Calculations on In₄GaAs₂Sb₃(112̄0) (space group R3m) (film 8.9 angstroms in thickness) with PBE yield an electron affinity of 3.7 eV. With PBE+D3, we obtain for GaAl₃As₂P₂ (space group Pm) a volume of 22 Å³ per atom. With Stillinger-Weber (force field), we obtain for Cd₃HgSSe₃ (space group R3m) a shear modulus (Hill average) of 29.75 GPa, a Young's modulus (Hill average) of 75.68 GPa, an elastic constant C11 of 97.29 GPa, an elastic constant C12 of 35.32 GPa, an elastic constant C13 of 32.67 GPa and an elastic constant C33 of 102.1 GPa. With r2SCAN+D3(BJ), we obtain for a neutral S vacancy (site 2 of 8) in SnHfNb2S8 (space group P3m1) (48-atom cell) a density of states within about 0.4 eV of the Fermi level of 0.412 states/eV per atom. With PBE, we obtain for the (110) surface of beta-Y2Si2O7 (space group C2/m) (10.8 Å film) a surface energy of 0.9 J/m². Calculations on rock-salt TiN (space group Fm-3m) with PBEsol yield a density of states within about 0.2 eV of the Fermi level of 0.405 states/eV per atom and a mean Fermi velocity of 7.284 10⁵ m/s. With PBE, we obtain for neutral O at an interstitial site (Oᵢ) in L12 Ni₃Pd (32-atom host supercell) a density of states within about 0.4 eV of the Fermi level of 1.515 states/eV per atom, a spin polarisation near the Fermi level of -63.91 % and a largest spin moment on one atom of 0.724 μB. Calculations on Ga substituting for Si in 3R-CaSi2 (space group R-3m) (1 in 32) with PET-OMAD-S (machine-learned potential) yield a substitution energy of 0.2 eV. Calculations on the (11-20) surface of Ga2AlP2Sb (space group P3m1) (6.0 Å film) with PBEsol yield a calculated smallest direct gap of 0.202 eV. With PBE, we obtain for D024 HfPd₃ (space group P6₃/mmc) a lattice constant a of 5.660 Å, a lattice constant c of 9.289 Å, a density of 12.83 g/cm³, a mean distance to the nearest neighbour of 2.816 Å and a shortest distance between two atoms of 2.792 Å. In experiments on HfPd3 (P63/mmc), a = 5.606, c = 9.211 Å (TiNi3 type). Calculations on boron subarsenide (space group R3̄m) with PET-OMat-S+D3(BJ) (machine-learned potential) yield a volume of 9 Å³ per atom. With PET-OMat-S (machine-learned potential), we obtain for delta-Ni₃Sb a volume of 13 Å³ per atom. Experiment gives it a volume of 13.02 Å³/atom (diffraction). Calculations on neutral Mo on the vanadium site (Mo_V) in MoVS₂Te₂ (space group P3m1) (24-atom host supercell) with LDA yield a net spin moment of the cell of 1.579 μB and a largest spin moment on one atom of 0.530 μB. Calculations on a film with its surfaces parallel to the (001) planes of Fe₂Ni₃ (roughly 13 Å in thickness, a {110} face of the cubic parent, outermost nickel substituted with cobalt) with PBE yield a density of states within about 0.2 eV of the Fermi level of 1.028 states/eV per atom, a spin polarisation near the Fermi level of -70.51 % and a largest spin moment on one atom of 2.705 μB. Calculations on In₂GaSb₃(010) (space group Imm2) (film 6.9 angstroms in thickness) with PBE yield an electron affinity of 4.4 eV. Calculations on the (100) surface of CoNiSi2 (space group Pmn21) (9.4 Å film) with PBEsol yield a work function of 4.8 eV.